DFT results

We ran WC on Sb incorporated on the Ta sublattice (Sb_Ta) in M'-type YTaO4 (substitution level 1/4) and found that its calculated widest gap near the Fermi level is 3.896 eV and its calculated gap between filled and empty levels is 3.896 eV. Experiment gives YTaO4 (P2/c) an optical gap of 5.1 eV (at an unstated temperature, from absorption and luminescence, on a powder). When Fe incorporated on the Ti sublattice (Fe_Ti) (site 2 of 2) in Ni3Ti-type TiPt3 (substitution level 1/8) is calculated with SevenNet-0 (machine-learned potential), the substitution energy is 3.0 eV. We ran OFR2 on Cu substituting for Ni in Zr2NiGe2 (space group C2/m) (1 in 6) and found that its density of states within about 0.4 eV of the Fermi level is 0.518 states/eV per atom. We ran HSE06 hybrid DFT on monoclinic Ba2BiSbO6 (space group C2/m, #12) and found that its calculated band gap is 2.9 eV. When a neutral La interstitial (La_i) in rhombohedral La2PoH4 (space group R-3m, #166) (49-atom host supercell) is calculated with r²SCAN+rVV10, the net spin moment of the cell is 1 μB and the largest spin moment on one atom is 0.129 μB. We ran HSE06 hybrid DFT on Bi incorporated on the Sb sublattice (Bi_Sb) (site 1 of 2) in monoclinic Zn2Sn2AsSb3 (space group C2, #5) (substitution level 1/12) and found that its substitution energy is 0.3 eV. When Co4Cu (space group I4/m) is calculated with DFT (PBEsol), the formation energy is 0.1 eV/atom. When Se incorporated on the Cu sublattice (Se_Cu) in chalcopyrite CuInS2 (space group I-42d, #122) (substitution level 1/8) is calculated with HSE06 hybrid DFT, the calculated widest gap near the Fermi level is 1.287 eV and the calculated gap between filled and empty levels is 0.000 eV. Experimentally, undoped CuInS2 (chalcopyrite, I-42d) has a band gap of 1.5 eV (298 K). We ran r²SCAN+D3(BJ)-ATM on a neutral N interstitial (N_i) in orthorhombic MgRuAs (space group Pnma, #62) (vs. pure elements, 24 atoms/cell) and found that its formation energy is 1.2 eV. We ran MACE-MPA-0 (machine-learned potential) on monoclinic Mg3Pb12Te2S10Se3 (space group Cm, #8) (pair in the close arrangement) and found that its interaction energy of the pair (negative for attraction) is -0.173 eV. We ran r2SCAN meta-GGA on a two-dimensional structure of Sn3S4Se2 and found that its lattice constant a is 3.728 Å, its lattice constant b is 19.33 Å and its height between the outermost atoms is 3.247 Å. We ran HSE06 hybrid DFT on the neutral S vacancy (V_S) (site 1 of 8) in a sheet of PtSnNb2S8 (vs. pure elements, 36 atoms/cell) (remark: doubtful: it includes the strain energy of another functional's geometry) and found that its formation energy is 1.2 eV. When the (10-10) trigonal Ga2AlAs3 surface (space group P31m, #157) (t_film = 6.0 Å) is calculated with HSE06 hybrid DFT, the mean distance to the nearest neighbour is 2.436 Å, the distance between the film's outermost nuclei is 4.434 Å and the shortest distance between two atoms is 2.412 Å. We ran HISS on the (010) monoclinic AgOF surface (space group C2/m, #12) (t_film = 7.2 Å) (remark: doubtful: the cells may be in different spin or electronic states, so their differences needn't come from the stated change) and found that its electron affinity is 5.4 eV. When hexagonal Sc2RuAl3 (space group P63/mmc, #194) is calculated with HSE06 hybrid DFT, the density of states within about 0.4 eV of the Fermi level is 0.446 states/eV per atom. When monoclinic ZrNbNO3 (space group P21, #4) is calculated with HSE06 hybrid DFT, the lattice constant a is 5.061 Å, the lattice constant b is 5.090 Å, the lattice constant c is 5.284 Å, the density is 6.081 g/cm³, the mean distance to the nearest neighbour is 2.006 Å and the β of the conventional cell is 99.06 °. We ran HSE06 hybrid DFT on the (010) orthorhombic CdHgS2 surface (space group Pmc21, #26) (t_film = 21.5 Å) and found that its surface energy is 0.2 J/m2. We ran HSE06 hybrid DFT on Mn incorporated on the Cu sublattice (Mn_Cu) in hexagonal AuCu3 (space group P63/mmc, #194) (substitution level 1/18) (remark: doubtful) and found that its density of states within about 0.4 eV of the Fermi level is 0.267 states/eV per atom. We ran PET-OMAD-S (machine-learned potential) on B substituting for Te in Nb5Te4 (space group I4/m) (1 in 12) and found that its substitution energy is 1.0 eV. We ran WC on Si incorporated on the Rh sublattice (Si_Rh) in L12 NbRh3 (x_Si = 4.17%) and found that its density of states within about 0.4 eV of the Fermi level is 0.570 states/eV per atom. When the (100) tetragonal Cs2MgCl4 surface (space group I4/mmm, #139) (t_film = 7.6 Å) is calculated with r2SCAN meta-GGA, the ionization potential is 5.8 eV. We ran rVV10 on a sheet of Pt2SSe3 (space group P21/m) (1 layer) and found that its cleavage energy is 0.5 J/m2. When the (010) monoclinic YSeO3F surface (space group P21/m, #11) (t_film = 3.5 Å) is calculated with r²SCAN+D3(BJ)-ATM, the surface energy is 0.7 J/m2. When TiHfCN (space group P4/mmm) is calculated with r²SCAN+rVV10, the density of states within about 0.2 eV of the Fermi level is 0.276 states/eV per atom and the mean Fermi velocity is 7.120 10⁵ m/s. We ran TM on the neutral Si vacancy (V_Si) (next to 6 Cu, 2 Hf and 1 Ti) in monoclinic Hf2TiCu4Si4 (space group C2/m, #12) (vs. pure elements, 33 atoms/cell) (remark: doubtful: it includes the strain energy of another functional's geometry) and found that its formation energy is 2.5 eV. When the (100) tetragonal ZnSe surface (space group P42/mnm, #136) (t_film = 10.3 Å) is calculated with HSE06 hybrid DFT, the calculated band gap is 2.9 eV. In the lab, bulk ZnSe (F-43m) shows a band gap of 2.58 eV (298 K, direct). We ran DFT-LDA on Ge substituting for Si in Co2ZrSi2 (space group I4/mmm) (1 in 10) and found that its density of states within about 0.4 eV of the Fermi level is 0.616 states/eV per atom. We ran SevenNet-0 (machine-learned potential) on triclinic Cd4Hf3SnO12 (space group P-1, #2) and found that its formation energy is -2.3 eV/atom. When C incorporated on the N sublattice (C_N) (site 2 of 3) in trigonal Hf3Zr2TiN6 (space group P-3m1, #164) (substitution level 1/24) is calculated with HSE06 hybrid DFT (remark: doubtful: it includes the strain energy of another functional's geometry), the substitution energy is 1.2 eV. When the (110) surface of Zr8Sn (space group I4/mmm) (20.4 Å film) is calculated with r2SCAN meta-GGA, the work function is 4.0 eV. We ran HSE06 hybrid DFT on the (010) orthorhombic LiLa2O3H surface (space group Immm, #71) (t_film = 5.6 Å) and found that its calculated band gap is 2.6 eV. When monoclinic Cr3Mn3O8 (space group C2/m, #12) is calculated with r2SCAN meta-GGA (remark: not the ground state), the largest spin moment on one atom is 4.144 μB.